{"compound": "V-phase Nb4Ni4Si7", "method": "r²SCAN", "density [g/cm³]": 6.80, "energy above competing phases [meV/atom]": -9, "cohesive energy [eV/atom]": 5.79, "states at Fermi level [per eV per atom]": 0.43}
{"compound": "As2CoO6", "space_group": "P-31m, #162", "system": "temperature: 300, grain: 50, mass of: As, mass: 50.9", "method": "Boltzmann equation in r²SCAN+U, with As's mass set to 50.9", "mean width of the phonons, as a share of their frequency, at 300 K by the Boltzmann equation in r2SCAN+U, with one element's mass changed [%]": 0.82, "share of the lattice thermal conductivity that is tunnelling between modes at 300 K by the Boltzmann equation in r2SCAN+U, with one element's mass changed [%]": 1.74, "share of the heat-carrying phonons' scattering that is by four-phonon collisions at 300 K by the Boltzmann equation in r2SCAN+U, with one element's mass changed [%]": 5.0, "free path beyond which half of the heat is carried at 300 K by the Boltzmann equation in r2SCAN+U, with one element's mass changed [nm]": 35.7}
{"compound": "Be2CaN2", "space_group": "I4/mcm, #140", "method": "r²SCAN", "bulk modulus [GPa]": 121}
{"compound": "Ga2InPd7", "space_group": "I4/mmm, #139", "system": "(114) face", "method": "r²SCAN+rVV10", "surface energy [J/m2]": 1.55}
{"compound": "Ag2AlZn", "space_group": "Pmm2, #25", "method": "r²SCAN", "spin polarisation of the current, negative for the minority spin [%]": 0.00, "lowest plasma frequency of any direction [eV]": 7.19, "highest plasma frequency of any direction [eV]": 8.40, "resistivity times mean free path [10⁻¹⁶ Ω m²]": 10.1, "resistivity times mean free path, along the best axis [10⁻¹⁶ Ω m²]": 8.8, "resistivity times mean free path, along the worst axis [10⁻¹⁶ Ω m²]": 11.5}
{"compound": "Al4C4Zr", "space_group": "P-3m1, #164", "method": "G0W0 from r²SCAN", "lifetime of electrons at 2 eV by G0W0 [fs]": 9.0, "inelastic mean free path of electrons at 2 eV by G0W0 [nm]": 4.8, "inelastic mean free path of electrons at 5 eV by G0W0 [nm]": 1.3, "lifetime of holes at 2 eV by G0W0 [fs]": 3.8, "inelastic mean free path of holes at 2 eV by G0W0 [nm]": 1.4}
{"compound": "CdHgSTe", "space_group": "R3m, #160", "method": "r²SCAN+rVV10", "magnetic moment [μB/atom]": 0.00}
{"compound": "Zr9Mo4Co", "space_group": "P63/mmc", "method": "r²SCAN", "ratio of the second-greatest to the greatest of the three principal plasma energies": 0.90, "share of sunlight that a flat surface absorbs [%]": 36, "transmittance of daylight through a film 200 nm thick [%]": 0.00, "plasmonic quality −ε1/ε2 at 555 nm": 0.11, "reflectance at 555 nm [%]": 60, "contrast of the reflectance between polarisations at 555 nm [points]": 4}
{"compound": "Ga9Ni2Sc3", "space_group": "Immm, #71", "method": "r²SCAN", "formation energy [eV/atom]": -0.54}
{"compound": "CaZn5", "space_group": "P6/mmm, #191", "system": "(21-32) face", "method": "r²SCAN", "work function [eV]": 3.93}
{"compound": "TaFe2", "space_group": "P63/mmc", "method": "r²SCAN", "volume [Å³/atom]": 13.4}
{"compound": "SbSe7Sn4", "space_group": "P-3m1, #164", "method": "r²SCAN+rVV10", "shear modulus [GPa]": 13, "Young's modulus [GPa]": 34}
{"compound": "stannite Cu2ZnSiTe4", "space_group": "I-42m", "lab value": "band gap 1.47 eV (tetragonal)", "method": "DD-RSH-CAM with spin-orbit coupling", "calculated band gap [eV]": 0.96}
{"compound": "BHf4N3", "space_group": "Pm-3m, #221", "method": "r²SCAN", "resistivity at 300 K [μΩ cm]": 21.0}
{"compound": "Ge4InPd2Y4", "space_group": "C2/m, #12", "method": "r²SCAN", "shear modulus [GPa]": 55, "Young's modulus [GPa]": 139}
{"compound": "CoO4Rh2", "space_group": "Fd-3m, #227", "method": "r²SCAN+U", "formation energy [eV/atom]": -1.11}
{"compound": "Mg3NiO4", "space_group": "Pm-3m, #221", "method": "r²SCAN", "density [g/cm³]": 4.42, "energy above competing phases [meV/atom]": -10, "cohesive energy [eV/atom]": 5.19}
{"compound": "Ba2Mg3Si4", "space_group": "C2/m", "system": "(001) surface", "method": "r²SCAN", "work function [eV]": 3.34}
{"compound": "LaMgCu", "space_group": "P-62m", "method": "r²SCAN", "density [g/cm³]": 5.25, "energy above competing phases [meV/atom]": 9, "cohesive energy [eV/atom]": 3.34, "states at Fermi level [per eV per atom]": 0.90}
{"compound": "In5Sb3SnTe", "space_group": "P1, #1", "method": "r²SCAN+rVV10", "free path beyond which half of the heat is carried at 300 K by the Boltzmann equation in r2SCAN [nm]": 160.4, "share of the heat-carrying phonons' scattering that is by four-phonon collisions at 300 K by the Boltzmann equation in r2SCAN [%]": 19.0}
{"compound": "CaCd2Se4Zn", "space_group": "I-4, #82", "method": "r²SCAN+rVV10", "lattice thermal conductivity along a at 300 K by the Boltzmann equation in r2SCAN [W/(m K)]": 2.11, "lattice thermal conductivity along b at 300 K by the Boltzmann equation in r2SCAN [W/(m K)]": 2.11, "lattice thermal conductivity along c at 300 K by the Boltzmann equation in r2SCAN [W/(m K)]": 1.63, "free path beyond which half of the heat is carried at 300 K by the Boltzmann equation in r2SCAN [nm]": 28.0, "mean lattice thermal conductivity with one isotope of each element at 300 K by the Boltzmann equation in r2SCAN [W/(m K)]": 1.96, "share of the heat-carrying phonons' scattering that is by four-phonon collisions at 300 K by the Boltzmann equation in r2SCAN [%]": 17.0}
{"compound": "MnVO4", "space_group": "Imma", "method": "r²SCAN+U", "density [g/cm³]": 4.46, "energy above competing phases [meV/atom]": 5}
{"compound": "CaAl2O4", "space_group": "P21/c", "system": "(10-2) surface", "method": "r²SCAN", "surface energy [J/m2]": 1.47}
{"compound": "zinc-blende CoO", "space_group": "F-43m", "lab value": "CoO (Fm-3m): volume 9.71 Å³/atom (diffraction)", "method": "r²SCAN+U+rVV10", "volume [Å³/atom]": 11.7}